At the EAM (force field) level, trigonal CoPt (P3̄m1) (+1% biaxial strain parallel to (0001)) shows a mean atomic volume of 13.1 A^3/atom. In the lab, unstrained CoPt (P4/mmm) shows a volume of 13.34 Å³/atom (diffraction).
At the LDA level, tetragonal La₂Cr₂CSi₂ (I4/mmm) (under 6 GPa pressure) shows a calculated band gap of 0.00 eV.
At the HSE06 level, tetragonal CuAuInAlTe₄ (I4̄) (-0.8% biaxial strain parallel to (110)) shows a calculated band gap of 0.77 eV.
At the SCAN level, cubic Sr₂ScAuO₆ (Fm3̄m) (under 6 GPa pressure) shows a mean atomic volume of 12.5 A^3/atom.
According to PET-OMat-S (machine-learned potential), tetragonal KNaCdSnS₄ (I4̄) has a Hill shear modulus of 7.98 GPa, an E_Hill of 21.44 GPa, an elastic stiffness c11 of 56.45 GPa, an elastic stiffness c12 of 23.03 GPa, an elastic stiffness c13 of 20.50 GPa and an elastic stiffness c33 of 17.40 GPa.
According to HSE06+D3, triclinic C₁₀H₆Se₂ (P1̄) (under 0.5 GPa pressure) has a calculated band gap of 3.01 eV.
According to SCAN+rVV10, tetragonal AmO₂ (I4₁/amd) has a highest spin moment of any atom of 5.401 Bohr magnetons.
According to r2SCAN, cubic HfFeHg₄ (F4̄3m) has a mean atomic volume of 21.0 A^3/atom.
According to PET-MAD-S 1.6 (machine-learned potential), cubic Ba₂GaVO₆ (Fm3̄m) has a mean atomic volume of 12.3 A^3/atom.
At the LDA level, rhombohedral Sc₂Rh₄ZnIn (R3̄m) shows a N(E) within ~0.2 eV of E_F of 0.346 states/eV per atom.
According to PET-MAD-S 1.6 (machine-learned potential), hexagonal NaSnBi (P6₃mc) (remark: without LO-TO splitting) has an ω_max(Γ) of 151 cm⁻¹.
At the G0W0+BSE level, rhombohedral COS (R3m) (under 1 GPa pressure) shows a lowest direct exciton binding energy of 3.622 eV, a spectral position of the lowest-energy bright exciton of 7.510 eV and an index of refraction at 589 nm (excitons included) of 1.666. As measured, COS (R3m) has a refractive index of 1.574 (film, at 670 nm, 50 K, two-angle laser interferometry).
According to r2SCAN-L, rhombohedral Sc₄PdPt₂Ga (R3̄m) has a mean atomic volume of 18.1 A^3/atom.
At the r2SCAN level, trigonal TaSiC₂ (P3m1) shows a mean atomic volume of 12.3 A^3/atom.
At the r2SCAN+D3(BJ) level, rhombohedral MgSn₂Sb₂ (R3̄m) (lattice parameters set to MgSn₂As₂ values) shows a N(E) within ~0.2 eV of E_F of 0.250 states/eV per atom.
According to DD-PBE0+SOC, RbK2Cu3Sb2 (R-3m) has a calculated minimum direct band gap of 1.898 eV.
According to HSE06, trigonal Cs₂LiVI₆ (P3̄m1) (+2% strain applied along the [0001] axis) has a net spin moment of 0.20 μ_B/atom.
At the HSE06 level, orthorhombic Cd₃Hg₂S₄Te (Imm2) shows a calculated minimum direct band gap of 0.747 eV.
According to rVV10, C4H12F4O2Te2Pb2 (P-1) (at 4.5 GPa) has a mean atomic volume of 10.3 A^3/atom.
According to LDA, trigonal KIrAu₃C₆N₆ (P312) has a N(E) within ~0.4 eV of E_F of 0.252 states/eV per atom.
At the SevenNet-l3i5 (machine-learned potential) level, rhombohedral Ba₂MnB₂O₆ (R3̄m) (remark: not the ground state) shows an elastic stiffness c11 of -44.56 GPa, an elastic stiffness c12 of 333.6 GPa, an elastic stiffness c13 of 47.92 GPa, an elastic stiffness c33 of 89.82 GPa and an elastic stiffness c44 of -26.06 GPa.
According to r2SCAN, orthorhombic Al₄ZrGeO₁₀ (Amm2) has a calculated minimum direct band gap of 4.719 eV.
At the HSE06 level, tetragonal Mg₃NbAu₄ (P4/mmm) shows a bulk modulus B of 106 GPa.
According to PBEsol+DMFT, tetragonal ZrTaRu₂ (P4/mmm) has a calculated band gap of 0.00 eV.